DFT results

We ran r2SCAN+rVV10 on Bi1 Ca1 Pd1 (Pnma) and found that its volume is 23.8 Å3/atom.

We ran DFT (r2SCAN) on B2 N2 U3 (P6̄m2) (remark: the magnetic order is undecided) and found that its net magnetization is 0.00 Bohr magnetons per atom.

We ran r2SCAN+rVV10 on Li2SiTeO6 (C2221) and found that its modulus of rigidity is 49.6 GPa and its Young's modulus (Y) is 130 GPa.

We ran r2SCAN+U on NiMnF6 (C2/m) and found that its energy of antiparallel relative to parallel spins with identical cell and atomic positions is 7.6 meV per magnetic atom, its change in ferromagnetic stabilization energy per 1% increase in volume is 0.88 meV per magnetic atom, its volume expansion with ferromagnetically aligned spins relative to antiferromagnetically aligned spins is 0.59 %, its ratio of local moment magnitudes in the ferromagnetic state to those in the antiferromagnetic state is 1.01, its magnitude of the shift in the ferromagnetic stabilization energy relative to antiparallel order for a 1% larger cell volume is 0.88 meV per magnetic atom and its unsigned relative volume change to equalize the energies of the two spin orders is 7.5 %.

We ran DFT (r2SCAN) on Ca5 Ni1 Zn4 (P1̄) and found that its ΔEf is -0.21 eV per atom.

When LiBO₂ (lithium metaborate) (Aem2) is calculated with DFT (r2SCAN), the net magnetization is 0.00 Bohr magnetons per atom.

We ran r2SCAN+U on Li2NiCoO4 (Imma) and found that its ΔEf is -1.59 eV per atom.

We ran r2SCAN+rVV10 on Cl6 Cs2 Cu1 Fe1 (I4/mmm) and found that its volumetric mass density is 4.03 g/cm³ and its cohesive energy is 3.45 eV per atom.

We ran DFT (r2SCAN) on Ir1 O3 Rb2 (P2₁/m) (remark: the magnetic order is undecided) and found that its net magnetization is 0.00 Bohr magnetons per atom.

Experimentally, Cs2PbSnI6 (alloy, Pnma) has a band gap of 1.35 eV (film, optical absorption onset). We ran hybrid DFT (HSE06) on Cs2PbSnI6 (Fm-3m) and found that its theoretical direct gap Eg^dir is 1.11 eV.

We ran r2SCANh on K3NaSn2O6 (C2/m) and found that its net magnetization is 0.00 Bohr magnetons per atom.

We ran DFT (r2SCAN) on Ca1 Fe2 S4 (C2/c) and found that its volumetric mass density is 2.83 g/cm³, its ΔE vs. competing phases is 76 meV/atom and its cohesive energy is 4.33 eV per atom.

We ran DFT (PBE) on Ba1 I6 Pb1 V1 (R3) and found that its ΔEf is -0.96 eV per atom.

We ran r2SCAN+U on Ge2 O10 V3 (P4₂/mnm) and found that its volume is 9.6 Å3/atom.

When Mn1 O8 P2 Sr1 (C2/c) is calculated with r2SCAN+U, the highest magnetic moment on any atom is 2.54 Bohr magnetons, the magnetic polarization J is 0.00 T and the ferromagnetic stabilization energy relative to the lowest competing magnetic order is -3 meV per magnetic atom.

When Be2 Co3 Ge1 (P3̄m1) is calculated with DFT (r2SCAN), the ΔEf is -0.21 eV per atom.

We ran DFT (r2SCAN) on Cs1 Sb12 V4 (Im3̄) (ISPIN = 1) and found that its ΔEf is 0.08 eV per atom.

When Gd1 Lu1 O3 (R3̄) is calculated with DFT (r2SCAN), the theoretical energy band gap is 4.51 eV.

When double perovskite Sr₂FeIrO₆ (C2/m) is calculated with DFT (r2SCAN), the ΔEf is -2.09 eV per atom.

When Cd1 H1 Sb1 Sr1 (P4/nmm) is calculated with DFT (r2SCAN), the volume is 23.3 Å3/atom.

When Mn7 O12 Si1 (P4₂/nmc) is calculated with r2SCAN+U, the theoretical energy band gap is 0.47 eV.

We ran DFT (r2SCAN) on Gd2 Hg1 O4 (C2/m) and found that its net magnetization is 0.00 Bohr magnetons per atom.

When Pt1 S1 Se1 (P3m1) is calculated with r2SCAN+rVV10, the net magnetization is 0.00 Bohr magnetons per atom.

When Rh3 Tl1 (Pm3̄m) is calculated with DFT (r2SCAN), the ΔEf is 0.16 eV per atom.

We ran DFT (PBE) on Cl1 Na4 O4 Ta1 (P1̄) and found that its ΔEf is -2.15 eV per atom.

When NaBiS₂ (sodium bismuth sulfide) (R3̄m) is calculated with DFT (r2SCAN), the volumetric mass density is 5.14 g/cm³, the ΔE vs. competing phases is -95 meV/atom and the cohesive energy is 3.20 eV per atom.

When ZnFeTi2O6 (P1) is calculated with r2SCAN+U, the ΔEf is -2.63 eV per atom.

When Li5AlSi2 (Pmmn) is calculated with DFT (PBE), the net magnetization is 0.00 Bohr magnetons per atom.

When Ni5 Rb2 Se5 (Immm) is calculated with DFT (r2SCAN), the volumetric mass density is 5.35 g/cm³, the ΔE vs. competing phases is 55 meV/atom, the cohesive energy is 3.69 eV per atom and the D(EF) is 0.66 per eV per atom.

When Al1 Cu1 Li4 Se4 (Pmmn) is calculated with r2SCAN+rVV10, the theoretical energy band gap is 2.31 eV.

When Mn (manganese) (P6/mmm) is calculated with DFT (PBE), the net magnetization is 0.00 Bohr magnetons per atom.

When LiZnSb (lithium zinc antimonide) (F4̄3m) is calculated with r2SCAN+rVV10, the volume is 21.0 Å3/atom.